Calculated properties

Compound  Space group  System  Functional  Atomic volume [A^3/atom]  experiment
GaNbO4  I-4, tetragonal  -1% uniaxial strain along [110]  PET-OMAD-S (machine-learned potential)  25.0  unstrained GaNbO4 (C2): volume 12.59 Å³/atom (diffraction)
cotunnite-type CaH2  -  -  LDA  11.0  volume 12.25 Å³/atom (150 K, diffraction)
Mo3GaC2  P63/mmc, hexagonal  -  r2SCAN+SOC  12.4  -
Pt3Cd2  P-3m1, trigonal  -  PET-MAD-S 1.6 (machine-learned potential)  16.8  -